First-principles data

| Formula | Symmetry | System | measured | Theory | Remark | Result |
|---|---|---|---|---|---|---|
| SnSi3O8 | Cmmm, orthorhombic | - | - | DFT (PBE) | - | CBM effective mass 0.34 m_0 |
| Sn3SiO8 | C2/m | +1% biaxial strain in the (001) plane | - | r2SCAN meta-GGA | - | hole effective mass (harmonic mean over directions) 1.513 m_0; strain energy Es 2.079 meV per atom; mean in-plane stress (negative in compression) 3.309 GPa |
| VPtSe4 | C2/m, monoclinic | - | - | PBE+D3(BJ) | - | formation enthalpy -0.4 eV atom⁻¹ |
| GeGaSbTe4 | - | 2D sheet | - | r2SCAN meta-GGA | - | D(EF) 0.400 states/eV per atom |
| MgGeN2 | R3m | at 12 GPa | MgGeN2 (Pna21) at ambient pressure: density = 4.41 g/cm³ (X-ray density, X-ray powder diffraction) | DFT (PBEsol) | - | a 3.121 Å; unit-cell edge length c 15.83 Å; calculated density 4.662 g/cm³; ⟨dNN⟩ 1.842 Å; average of the 4 shortest interatomic distances from the Mg site 1.975 Å |
| β-Y2Si2O7 | C2/m | - | volume = 12.92 Å³/atom (280 K, diffraction) | r2SCAN+D3(BJ) | - | volume 13 Å3/atom |
| YCoO3 | R-3c | - | - | AM05 | - | volume 10 Å3/atom |
| Co6IrNi | P-6m2, hexagonal | - | - | DFT-LDA | - | density of electronic states g(E) within roughly 0.2 eV on either side of the Fermi level 1.060 states/eV per atom; spin polarization near the Fermi level -14.33 %; maximum local spin moment 1.562 Bohr magnetons |
| ZrCd2 | I4/mmm, tetragonal | -3% biaxial strain in the (001) plane | - | DFT (PBEsol) | doubtful | strain energy Es 12.41 meV per atom |
| alpha-Cr2O3 | - | -1% biaxial strain in the (0001) plane | - | CHGNet 0.3.0 (machine-learned potential) | - | strain energy Es 1.755 meV per atom; mean in-plane stress (negative in compression) -2.652 GPa |
| Ta3SbSe10 | P4mm, tetragonal | - | - | MACE-MPA-0 (machine-learned potential) | - | lowest optical phonon frequency at Γ (imaginary shown as negative) -64.57 cm^-1 |
| InGa2N3 | I-4m2, tetragonal | -2% biaxial strain in the (001) plane | - | GFN1-xTB (tight binding) | - | lowest optical phonon frequency at Γ (imaginary shown as negative) 88.58 cm^-1 |
| B4N3P | Imm2, orthorhombic | - | - | PET-OMat-S+D3(BJ) (machine-learned potential) | - | lowest optical phonon frequency at Γ (imaginary shown as negative) -130.4 cm^-1 |
| MoAg | Cmmm, orthorhombic | - | - | DFT (PBEsol) | - | bulk modulus B 196 GPa |
| GeS | - | 2D sheet, +0.75% biaxial strain in its plane | - | DFT (PBE) | - | ionisation energy 5.2 eV |
| Mg4In2SbAs | P4/mmm, tetragonal | - | - | revPBE | doubtful | density of electronic states g(E) within roughly 0.2 eV on either side of the Fermi level 0.450 states/eV per atom |